Computed values

| Compound | Space group | Case | Method | Remark | Result | measured |
|---|---|---|---|---|---|---|
| 4H-NbSe2 | P-6m2 | sheet, 2 layers | optB88-vdW | - | density of states within about 0.2 eV of the Fermi level 0.879 states/eV per atom | - |
| GaInS$_{3}$ | R32 | - | PBEsol | - | lattice constant a 6.364 Å; lattice constant c 17.04 Å; density 4.681 g/cm³; mean distance to the nearest neighbour 2.474 Å; shortest distance between two atoms 2.420 Å | - |
| ordered TaAs$_{0.5}$P$_{0.5}$ | Imm2 | - | PBE | - | lattice constant a 3.378 Å; lattice constant b 3.418 Å; lattice constant c 11.59 Å; density 11.61 g/cm³; mean distance to the nearest neighbour 2.559 Å; shortest distance between two atoms 2.530 Å | - |
| MoTa | - | (010)-cut slab, about 9 Å thick ({110} on the underlying cubic axes) | PBE | - | calculated band gap 0.00 eV | - |
| carobbiite (potassium fluoride) | - | (001) surface, 21.2 Å film | PBE+D3 | - | electron affinity 0.74 eV | - |
| beta-indium monoselenide | - | - | HSE06 | - | calculated widest gap near the Fermi level 1.128 eV; calculated gap between filled and empty levels 1.128 eV | band gap = 1.34 eV (as the energy of the lowest free exciton, at 17 K, by optical absorption, on a single crystal) |
| ordered Sn$_{0.0625}$Ge$_{0.8125}$Si$_{0.125}$ | P3m1 | neutral H$_{i}$ defect, 64-atom cell, from the pure elements | r2SCAN | doubtful: it includes the strain energy of another functional's geometry | formation energy 1.20 eV | - |
| Ru2GeSi | P21 | (001) surface, 14.5 Å film | PET-OMAD-S (machine-learned potential) | - | surface energy 2.43 J/m² | - |
| wurtzite AlP | P63mc | (10-10) surface, 6.7 Å film | HSE06@PBE | - | electron affinity 3.65 eV | - |
| (001)-oriented arsenopyrite-type cobalt diantimonide surface | - | 8.6 Å film | r2SCAN | - | density of states within about 0.2 eV of the Fermi level 0.538 states/eV per atom | - |
| (010)-oriented ordered SrHf$_{0.5}$Zr$_{0.5}$N$_{2}$ surface | C2/m | 8.3 Å film | PBEsol | - | electron affinity 2.20 eV | - |
| Sn$_{3}$AlZr$_{5}$ | P6$_{3}$/mcm | - | WC | - | density of states within about 0.4 eV of the Fermi level 0.640 states/eV per atom | - |
| (001)-oriented diamond cubic silicon surface | Fd$\bar{3}$m | 15.0 Å film, hydrogen-capped | PET-OMat-S (machine-learned potential) | - | surface energy relative to the bulk and H2 molecules 0.382 J/m² | - |
| Sn3S2Se4 | Cm | - | PBE+D3(BJ) | - | formation energy -0.43 eV per atom | - |
| Hf2CoAuSn2 | R3m | - | PBEsol | - | lattice constant a 4.389 Å; lattice constant c 21.49 Å | - |
| ordered Ge$_{0.25}$Si$_{0.75}$O$_{2}$ | Pmmm | - | PBE | - | lattice constant a 2.746 Å; lattice constant b 6.065 Å; lattice constant c 6.097 Å | - |
| 2H-SiC | P63mc | (11-20) surface, 9.3 Å film, hydrogen-capped | WC | - | electron affinity 2.32 eV | - |
| InTlCu$_{2}$Se$_{4}$ | I$\bar{4}$ | - | PBE | - | calculated gap between filled and empty levels 0.000 eV | - |
| Li2GaPTe | P4/mmm | - | PBEsol+D3(BJ) | - | density of states within about 0.4 eV of the Fermi level 0.242 states/eV per atom | - |
| CoPt | P2/m | - | PBEsol | - | shortest distance between two atoms 2.557 Å | - |
| SnCs$_{2}$Br$_{2}$ClI$_{3}$ | Fmm2 | - | PBE | - | mean distance from Br to its nearest neighbour 2.675 Å | - |
| SnSi$_{3}$CGe$_{3}$ | Cm | - | HSE06 | doubtful: the step to a band edge, which was taken from another method's bands, may not hold here | calculated smallest direct gap 0.671 eV | - |
| VZn3 | Pm-3m | (111) surface, 8.7 Å film | WC | doubtful: it includes the strain energy of another functional's geometry | surface energy 1.94 J/m² | - |
| HfSn3O8 | P2/m | neutral Li interstitial, 24-atom cell, from the pure elements | MS2 | doubtful: it includes the strain energy of another functional's geometry | formation energy -0.86 eV | - |